PBEsol gives half-Heusler BiPdLa a bulk modulus of 80 GPa.
optB86b-vdW predicts that Ti4O7 [P-1, #2] has a magnetic moment per atom of 0.1 Bohr magnetons per atom.
optB86b-vdW predicts that Heusler AlHfNi2 has a Ni spin moment of 0.00 μ_B.
PBEsol predicts that B2 TlBr (based on the r²SCAN-rVV10 crystal structure) (remark: on the structure from r²SCAN+rVV10) has a high-frequency dielectric constant of 6.44. Experimentally, it has an electronic permittivity of 5.34 (290 K).
optB86b-vdW gives C15 Pt2Tm a mean atomic volume of 18 Å3/atom. Experiment gives it a volume of 17.97 Å³/atom (diffraction).
r2SCAN+D3 gives LaFe4Sb12 [Im-3] a Fe spin moment of 0.99 μ_B.
CAM-B3LYP gives RbScSe2O6 [P6_3mc, #186] (with r2SCAN cell and atomic positions) a calculated band-gap energy of 9.1 eV. In the lab, RbScSe2O6 (P63mc) shows an optical gap of 4.9 eV (298 K, UV-vis diffuse reflectance).
r2SCANh gives ZnTe [F-43m] a calculated Eg (direct) of 2.34 eV. Experiment gives it a band gap of 2.26 eV (298 K).